Calculated properties

Within r2SCAN+D3(BJ), Lu2SeO5 (Aem2) is found to have a volume of 13.6 Å3/atom.
MoReSe4 (P21/m) was studied in rev-vdW-DF2, where its volume equals 20.8 Å3/atom.
B1 ZnPo was studied in PET-MAD-S 1.6 (machine-learned potential), where its volume equals 25.6 Å3/atom. Measurements on ZnPo (F-43m) find a volume of 31.39 Å³/atom (diffraction).
Within PET-MAD-S 1.6 (machine-learned potential), SiGe3 (P3m1) is found to have a volume of 22.2 Å3/atom.
Within DFT (PBEsol), UNi2Ge2 (I4/mmm) (+3% biaxial strain in the (100) plane) is found to have a volume of 15.8 Å3/atom. Measurements on unstrained UNi2Ge2 (I4/mmm) find a volume of 15.96 Å³/atom (diffraction).
AgSb2F12 (P-1) was studied in HSE06+D3(BJ), where its volume equals 14.7 Å3/atom. Experiment gives it a volume of 14.65 Å³/atom (diffraction).
Within GFN1-xTB (tight binding), Nb8Re (I4/mmm) is found to have a volume of 18.5 Å3/atom.
LaFeO3 (P4/mbm) was studied in MACE-MPA-0 (machine-learned potential), where its volume equals 12.5 Å3/atom. In the lab, LaFeO3 (Pnma) shows a volume of 12.10 Å³/atom (50 K, diffraction).
A-type Eu2O3 (P-3m1) was studied in r2SCAN meta-GGA, where its volume equals 14.4 Å3/atom. When Eu2O3 (Ia-3) is measured, the volume is 16.05 Å³/atom (diffraction).
Within r2SCAN meta-GGA, ZnHg4SeTe4 (Imm2) is found to have a volume of 32.9 Å3/atom.
Within DFT (PBEsol), AgSbSe2 (R-3m) is found to have a volume of 22.8 Å3/atom.
Within MACE-MPA-0 (machine-learned potential), La2Pd2Tl (P4/mbm) is found to have a volume of 25.5 Å3/atom.
Within r2SCAN meta-GGA, InGaAl3Sb5 (R3m) is found to have a volume of 30.5 Å3/atom.
Hf2ZrTi3Ge2Si (Amm2) was studied in r2SCAN meta-GGA, where its volume equals 17.6 Å3/atom.
Within r2SCAN meta-GGA, NbMnGa (P63/mmc) (remark: doubtful) is found to have a volume of 15.4 Å3/atom.
Within r2SCAN meta-GGA, Y4PdAu2Zn (R-3m) is found to have a volume of 22.5 Å3/atom.